formula & symmetry & experimental value & functional & remark & E$_f$ [eV per atom] \\
\hline
potassium molybdenum bromide (KMoBr$_6$) & R$\bar{3}$m & - & MS0 & doubtful: it includes the strain energy of another functional's geometry & -0.90 \\
MnFeIr$_2$Co$_2$In$_2$ & I222 & - & SevenNet-0 (machine-learned potential) & - & 0.00 \\
Al$_3$PAs$_2$ & P$\bar{3}$m1 & - & rVV10 & - & -0.20 \\
intermetallic CoCu$_4$Al$_2$ & I4mm & - & BEEF-vdW & - & 0.04 \\
V4AuAlB2 & P-6m2 & - & HSE06 & - & -0.36 \\
MnAs2Se2 & P-3m1 & - & rMS-RPBEl & doubtful: it includes the strain energy of another functional's geometry & -0.04 \\
Ag$_2$HgSbTe$_4$ & I$\bar{4}$2m & - & HSE06 & doubtful: it includes the strain energy of another functional's geometry & -0.11 \\
Ga$_2$Al$_3$AsSb$_4$ & Cm & - & PBEsol & - & -0.15 \\
GeSi$_5$N$_8$ & F$\bar{4}$3m & - & WC & - & -1.15 \\
Mn2Fe5Al & I4/mmm & - & optB88-vdW & doubtful: it includes the strain energy of another functional's geometry & -0.05 \\
intermetallic NbNi$_3$ & P6$_3$/mmc & NbNi3 (Pmmn): formation enthalpy = -127.2 kJ/mol (powder, calorimetry) & PBEsol & - & -0.32 \\
scandium titanium nitride (Sc$_2$TiN$_3$) & P$\bar{3}$m1 & - & PET-OMAD-S (machine-learned potential) & - & -2.07 \\
In$_4$N$_2$PAs & P3m1 & - & MS-PBEl & - & 0.19 \\
Sr3Sc2O7 & I4/mmm & - & r2SCAN & - & -3.04 \\
copper scandium indium oxide (Cu$_2$ScInO$_4$) & R$\bar{3}$m & - & PBEsol & - & -1.78 \\
C2ClNO & P-1 & - & SevenNet-0+D3(BJ) (machine-learned potential) & doubtful: it relaxed to a cell whose proportions differ from the given one's by over 8% & -0.16 \\
cadmium mercury zinc oxide (CdHgZn$_4$O$_6$) & P3m1 & - & MACE-MPA-0+D3(BJ) (machine-learned potential) & - & -1.26 \\
C$_7$H$_6$N$_4$O & P$\bar{1}$ & - & MS-PBEl & doubtful: it includes the strain energy of another functional's geometry & 0.11 \\
intermetallic ZrTa$_3$Al$_2$ & Fmm2 & - & PET-OMAD-S (machine-learned potential) & - & -0.16 \\
indium thallium aluminum antimonide (In$_2$Tl$_2$Al$_3$Sb$_7$) & R3m & - & SevenNet-0 (machine-learned potential) & - & -0.07 \\
molybdenum carbide (Mo$_3$C$_2$) & Cmcm & Mo3C2 (phase not stated): formation enthalpy = -64 kJ/mol & r2SCAN & - & -0.07 \\
Zn3BeN2O & P4/mmm & - & PBEsol & - & -0.41 \\
titanium rhodium cobalt germanide (TiRhCoGe) & R3m & - & PBEsol & - & -0.61 \\
tantalum vanadium platinum selenide (TaVPt$_2$Se$_8$) & P$\bar{1}$ & - & HSE06 & doubtful: it includes the strain energy of another functional's geometry & -0.66 \\
intermetallic EuPt$_4$Ag & F$\bar{4}$3m & - & r2SCAN & not the ground state & -0.66 \\
molybdenum niobium arsenide (MoNbAs$_3$) & C2/m & - & HSE06 & doubtful: it includes the strain energy of another functional's geometry & -0.41 \\
Al5NPAs3 & R3m & - & r2SCAN & - & -0.59 \\
zirconium cobalt silicide (ZrCoSi$_3$) & Cmmm & - & HSE06 & - & -0.61 \\
MgZn$_3$S$_3$Te & P3m1 & - & LDA & doubtful: it includes the strain energy of another functional's geometry & -0.83 \\
intermetallic AlMoIrRh & Pmmm & - & HSE06 & - & -0.35 \\
cobalt platinum palladium silicide (CoPtPd$_2$Si$_4$) & Pm & - & MACE-MPA-0 (machine-learned potential) & - & -0.58 \\
intermetallic Fe$_3$CoPtNi$_7$ & Pmmm & - & MACE-MPA-0 (machine-learned potential) & - & -0.10 \\